First-principles data

[PBE] NbMoAl10 intermetallic [P312], Fe(Al) center (site 4 of 5), 1 in 30: near-Fermi-level density of states (DOS, window half-width ≈ 0.4 eV) = 0.421 states/eV per atom, spin polarization near the Fermi level = -1.39 %, total magnetic moment per cell = 3.357 μ_B, maximum spin magnetic moment on a single atom = 2.533 μ_B
[PBEsol] hafnia (100) surface [P42/nmc], 8.9 Å film: calculated smallest direct gap = 3.261 eV; vs lab value: bulk HfO2 (monoclinic, P21/c): smallest direct gap = 5.61 eV (powder, 300 K, diffuse reflectance)
[PBE+D3(BJ)] Hf3S4Se2 [C2/m]: calculated smallest direct gap = 0.863 eV
[r2SCAN] L12 TiCo3 [Pm-3m], (111) surface, 8.2 Å film (remark: doubtful: it includes the strain energy of another functional's geometry): E_surf = 2.45 J m-2
[PET-OMat-S (machine-learned potential)] CaMg intermetallic [R-3m], (11-20) surface, 3.7 Å film: E_surf = 0.50 J m-2
[PET-OMAD-S (machine-learned potential)] KNa4Ba intermetallic [P-6m2], neutral Ba(Na) center (site 3 of 3), 36-atom cell, from the pure elements: defect formation enthalpy ΔHf = 0.38 eV
[SevenNet-0 (machine-learned potential)] MnFe2Ni9 intermetallic [P-3m1], (0001) surface, 12.1 Å film: E_surf = 1.69 J m-2
[LDA] Hf2ZrS6 (hafnium zirconium sulfide), Sb(S) center (next to 3 Hf) in a sheet, 1 in 18 (remark: doubtful: it includes the strain energy of another functional's geometry): substitution energy E_sub = 3.25 eV
[PET-OMat-S (machine-learned potential)] PdP2 [C2/c]: E_form = -0.45 eV/atom
[PBEsol] MgBi intermetallic [P-6m2], (11-20) surface, 9.1 Å film: E_surf = 0.31 J m-2
[optB88-vdW] GaScIn2O6 [R3]: calculated VBM–CBM gap = 2.13 eV
[PBE] HfGeN2O [Cc]: smallest interatomic separation = 1.780 Å
[PET-MAD-S 1.6 (machine-learned potential)] InGaNAs [R3m]: average volume per atom = 19.0 Å³/atom
[PET-OMat-S (machine-learned potential)] V2MoRu intermetallic [Fm-3m], (110) surface, 8.5 Å film: E_surf = 2.70 J m-2
[PBE] TiMoC (titanium molybdenum carbide) [P3m1], neutral V(C) center, 27-atom cell: near-Fermi-level density of states (DOS, window half-width ≈ 0.4 eV) = 0.688 states/eV per atom
[HSE06@PBE] cubic BZO [Pm-3m]: calculated maximum bandgap in the neighbourhood of the Fermi energy = 5.100 eV, calculated E_LUMO − E_HOMO = 5.100 eV; vs lab value: band gap = 4.8 eV (cubic perovskite, powder, UV-visible spectroscopy)
[PET-OMat-S (machine-learned potential)] Ag3Zn intermetallic [C2/m], (010) surface, 8.5 Å film: E_surf = 0.89 J m-2
[SevenNet-0 (machine-learned potential)] PdIr3Co6 intermetallic [Pm]: average volume per atom = 12.6 Å³/atom
[HSE06@PBE] zinc telluride [P63mc]: calculated smallest direct gap = 2.265 eV; vs lab value: ZnTe (cubic, F-43m): band gap = 2.28 eV (300 K, direct)
[r2SCAN] rock salt strontium telluride [Fm-3m], Ba(Sr) center, 1 in 16: cell length a = 6.731 Å, mean dopant-site bond length (CN = 6) = 3.433 Å, ΔV/V (per-atom volumes) = 1.137 %
[r2SCAN] Hg2SeTe [R3m], Al(Hg) center (next to 3 Se and 1 Te), 1 in 14: cell length a = 4.506 Å, lattice parameter c = 22.08 Å, mean dopant-site bond length (CN = 4) = 2.502 Å, ΔV/V (per-atom volumes) = -0.759 %
[AM05] magnesium arsenide [P42/nmc], neutral V(As) center (site 2 of 3), 40-atom cell, Mg-rich (remark: doubtful: it includes the strain energy of another functional's geometry): defect formation enthalpy ΔHf = 1.73 eV
[PBEsol] bcc tantalum metal (111) surface, 7.6 Å film: average nearest-neighbor distance ⟨dNN⟩ = 2.681 Å, film thickness (nucleus to nucleus) = 6.019 Å, smallest interatomic separation = 2.598 Å
[PBE] HfPtSi [Pnma], Au substituting for Pt, 25% Au: calculated E_LUMO − E_HOMO = 0.000 eV